{"compound": "GeSi₂", "space_group": "Imm2", "system": "+0.8% biaxial strain parallel to (001)", "method": "GW (G₀W₀@PBE)", "calculated band gap Eg [eV]": 0.9}
{"compound": "YSc2AlN4", "space_group": "P1", "system": "P1 order with 50% unlike pairs", "method": "DFT (PBEsol)", "atomic volume [Å^3/atom]": 11}
{"compound": "InGa2Sb3", "space_group": "I-4m2", "system": "-1.2% biaxial strain in the (100) plane", "method": "DFT (PBEsol)", "strain energy Es [meV per atom]": 2.695, "average in-plane stress (σxx + σyy)/2 (tensile > 0) [GPa]": -1.166}
{"compound": "alpha-Mg₃Sb₂", "method": "LAK", "atomic volume [Å^3/atom]": 27, "experiment": "volume = 26.18 Å³/atom (diffraction)"}
{"compound": "HfTi3O8", "space_group": "C2/m", "system": "-1% biaxial strain in the (100) plane", "method": "GFN1-xTB (tight binding)", "orientationally averaged effective hole mass (harmonic average) [m_e]": 0.821, "strain energy Es [meV per atom]": 1.450, "average in-plane stress (σxx + σyy)/2 (tensile > 0) [GPa]": -2.372}
{"compound": "Ga₃PAsSb", "space_group": "P3m1", "method": "DFT (PBE)", "formation energy [eV atom⁻¹]": -0.3}
{"compound": "Zn4SSe2Te", "space_group": "P3m1", "method": "PET-MAD-S 1.6 (machine-learned potential)", "compression modulus [GPa]": 59}
{"compound": "platinum cobalt vanadium silicide (Pt₂CoVSi₄)", "space_group": "Pm", "method": "PET-OMat-S (machine-learned potential)", "remark": "without LO-TO splitting", "maximum zone-center phonon frequency (no LO-TO splitting) [cm-1]": 413}
{"compound": "scandium yttrium gallium nitride (Sc₃YGa₂N₆)", "space_group": "Cm", "method": "DFT (PBEsol)", "mean distance between the gallium site and the 4 closest atoms [angstrom]": 2.004}
{"compound": "intermetallic TiV₄Mo", "space_group": "F4̄3m", "method": "CHGNet 0.3.0 (machine-learned potential)", "atomic volume [Å^3/atom]": 14}
{"compound": "PtCuAl4", "space_group": "P4/mmm", "method": "DFT (PBEsol)", "formation energy [eV atom⁻¹]": -0.3}
{"compound": "NbSc₂SbO₈", "space_group": "Cm", "method": "MACE-MPA-0 (machine-learned potential)", "atomic volume [Å^3/atom]": 14}
{"compound": "chromium molybdenum oxide (CrMoO₆)", "space_group": "Pmm2", "system": "at the lattice parameters of WMoO₆", "method": "DFT (PBE)", "remark": "doubtful", "density of states within about 0.2 eV of the Fermi energy [states/eV per atom]": 0.208}
{"compound": "barium tin oxide (Ba₃SnO₄)", "system": "2D slab, uniaxially strained by -1% along a shortest lattice vector", "method": "PW91", "remark": "doubtful", "EA [eV]": 2.6}
{"compound": "C15 Laves phase Pd₂Ba", "system": "+2.4% biaxial strain parallel to (001)", "method": "r2SCAN meta-GGA", "strain energy Es [meV per atom]": 5.752, "average in-plane stress (σxx + σyy)/2 (tensile > 0) [GPa]": 1.847}
{"compound": "ordered Ta₀.₂₅Nb₀.₇₅Se₂", "space_group": "P2/m", "system": "+0.5% biaxial strain parallel to (100)", "method": "GFN1-xTB (tight binding)", "atomic volume [Å^3/atom]": 19}
{"compound": "Eu₇F₁₂ClBr", "space_group": "P6̄", "method": "PBE+U", "highest spin magnetic moment among all atomic sites [μB]": 6.740}
{"compound": "ordered Mg₀.₅Zn₀.₅O", "space_group": "R3m", "system": "+2% biaxial strain parallel to (101̄0)", "method": "DFT (PBE)", "remark": "without LO-TO splitting", "maximum zone-center phonon frequency (no LO-TO splitting) [cm-1]": 511}
{"compound": "ruthenium germanide (RuGe)", "space_group": "Pm3̄m", "method": "DFT-LDA", "compression modulus [GPa]": 251}
{"compound": "ZnCdSSe", "space_group": "R3m", "method": "PET-MAD-S 1.6 (machine-learned potential)", "frequency of the lowest Γ-point optical mode (negative values denote imaginary frequencies) [cm-1]": 49.17}
{"compound": "lead hafnium zirconium oxide (Pb₂HfZrO₆)", "space_group": "P4/mmm", "method": "r²SCAN+rVV10", "remark": "doubtful", "electron band mass [m_e]": 0.28}
{"compound": "Li2BiSbO6", "space_group": "P4/m", "method": "HSEsol", "calculated band gap Eg [eV]": 1.3}
{"compound": "Hf₄CN₃", "space_group": "Cmmm", "system": "at the lattice parameters of Ti₄CN₃", "method": "r2SCAN meta-GGA", "mean nearest-neighbour (NN) spacing [angstrom]": 2.127, "mean distance between the hafnium site and the 6 closest atoms [angstrom]": 2.131}
{"compound": "rutile (TiO₂)", "system": "uniaxial strain ∥ [001]: -0.8%", "method": "DFT (PBE)", "strain energy Es [meV per atom]": 0.767, "longitudinal stress in uniaxial tension (+) or compression (−) [GPa]": -3.055}